{"compound": "ordered Mg0.4Cd0.6Te", "space_group": "Cm", "method": "MGGAC", "calculated widest DOS gap near the Fermi level EF [eV]": 2.718, "calculated gap between the highest occupied and lowest unoccupied levels [eV]": 2.718, "experiment": "Mg0.4Cd0.6Te (alloy, F-43m): band gap = 2.35 eV (film, 5 K)"}
{"compound": "ZnWO4", "space_group": "P2/c", "system": "Ru substituting for Zn, 1 in 4", "method": "WC", "calculated widest DOS gap near the Fermi level EF [eV]": 1.856, "calculated gap between the highest occupied and lowest unoccupied levels [eV]": 0.526}
{"compound": "Li3NbO4", "space_group": "I-43m", "method": "CAM-B3LYP", "calculated widest DOS gap near the Fermi level EF [eV]": 8.846, "calculated gap between the highest occupied and lowest unoccupied levels [eV]": 8.846}
{"compound": "eulytite (bismuth orthosilicate)", "system": "cadmium incorporated on the bismuth sublattice, 1-in-8 replacement", "method": "optPBE-vdW", "remark": "doubtful: the moment doesn't fit the electron count, so bands are partly filled on this k-mesh", "calculated widest DOS gap near the Fermi level EF [eV]": 3.811, "calculated gap between the highest occupied and lowest unoccupied levels [eV]": 0.000, "experiment": "undoped Bi4Si3O12 (I-43d): optical gap = 4.35 eV (single crystal, transmission cut-off wavelength)"}
{"compound": "glaserite-type Rb3LuP2O8", "method": "r2SCAN-L", "calculated widest DOS gap near the Fermi level EF [eV]": 5.141, "calculated gap between the highest occupied and lowest unoccupied levels [eV]": 5.141}
{"compound": "β-GaSe", "space_group": "P63/mmc", "method": "r2SCAN50", "calculated widest DOS gap near the Fermi level EF [eV]": 4.020, "calculated gap between the highest occupied and lowest unoccupied levels [eV]": 4.020, "experiment": "band gap = 2.0 eV"}
{"compound": "CsKCdPb", "space_group": "Ama2", "method": "HISS", "calculated widest DOS gap near the Fermi level EF [eV]": 0.497, "calculated gap between the highest occupied and lowest unoccupied levels [eV]": 0.497}
{"compound": "Sn3PtS3Se5", "space_group": "P3m1", "method": "HSE", "calculated widest DOS gap near the Fermi level EF [eV]": 0.858, "calculated gap between the highest occupied and lowest unoccupied levels [eV]": 0.858}